According to SevenNet-0+D3(BJ) (machine-learned potential), BiSbSe2Te (R3m) has a ΔHf of -0.29 eV atom⁻¹.
According to PET-MAD-S 1.6 (machine-learned potential), CdHgZr2S6 (R32) has a Debye temperature from elastic wave velocities of 300.4 K.
At the PBE+D3(BJ) level, the Bi_{Sn} defect in barium tin fluoride (BaSnF4) (P4/nmm) (1 in 4) shows a calculated largest Eg near the Fermi energy of 2.458 eV and a calculated energy separation between the highest filled and lowest empty states of 0.000 eV.
At the PET-OMat-S (machine-learned potential) level, the V_{Ge}^{0} defect (next to 1 Ge and 3 Sn) in tin germanide (SnGe) (P21/m) (24-atom cell, Sn-rich) shows a defect formation energy of 1.62 eV.
At the GGA-PBEsol level, MnCoSi (Pnma) shows a DOS within ~0.4 eV of EF of 0.700 states/eV per atom, a spin polarization near EF of -21.53 % and a maximum local spin moment of 2.692 Bohr magnetons. Measurements on it find an ordered moment of 2.6 μB (TiNiSi type, for Mn).
At the GGA-PBEsol level, the (001) surface of rock-salt TaC (Fm-3m) (11.1 Å film) shows an E_surf of 1.84 J m⁻². In experiments on TaC (phase not stated), the mean surface energy is 1.29 J/m² (1373 K).
According to GGA-PBE, FeB-type TiSi(010) (Pnma) (7.2 Å film) has a workfunction of 3.91 eV.
According to GGA-PBE, W4BO(100) (I-4m2) (4.4 Å film) has a DOS within ~0.2 eV of EF of 0.640 states/eV per atom.
According to MACE-MPA-0+D3(BJ) (machine-learned potential), a sheet of Nb2SeS3Br4 (Cm) (1 layer) has a cleavage energy of 0.37 J m⁻².
At the GGA-PBE level, the O_{i}^{0} defect in tau-boride Zr2Co21B6 (29-atom cell) shows a DOS within ~0.4 eV of EF of 1.035 states/eV per atom, a spin polarization near EF of -43.70 %, a net μ_spin per cell of 22.27 Bohr magnetons and a maximum local spin moment of 1.501 Bohr magnetons.
At the GGA-PBEsol level, a neutral O vacancy in cubic ReO3 (Pm-3m) (32-atom cell, Re-rich) shows a defect formation energy of 2.15 eV.
According to PBE0@PBE, the (010) surface of Cd3HgZnTe5 (Cm) (6.8 Å film) has an ionization potential (IP) of 5.98 eV.
At the PET-OMat-S (machine-learned potential) level, a (10-10)-oriented surface of aluminum indium nitride (Al2InN3) (P-3m1) (7.9 Å film) shows an E_surf of 2.63 J m⁻².
According to HSE06@PBE, the (110) surface of SnO2 (I-42d) (8.3 Å film) has an ionization potential (IP) of 9.43 eV. In experiments on SnO2 (rutile, P42/mnm), the ionisation energy is 8.5 eV.
According to PET-OMAD-S (machine-learned potential), tungsten molybdenum silicide (WMoSi4) (C2/m) (remark: without LO-TO splitting) has a highest-frequency Γ mode without LO–TO splitting of 429 1/cm.
At the GGA-PBEsol level, the Ni_{Si} defect in cobalt silicide (CoSi2) (I4/mmm) (under -0.8% of biaxial strain in the (001) plane, 1 in 16) shows a substitutional energy of 1.19 eV.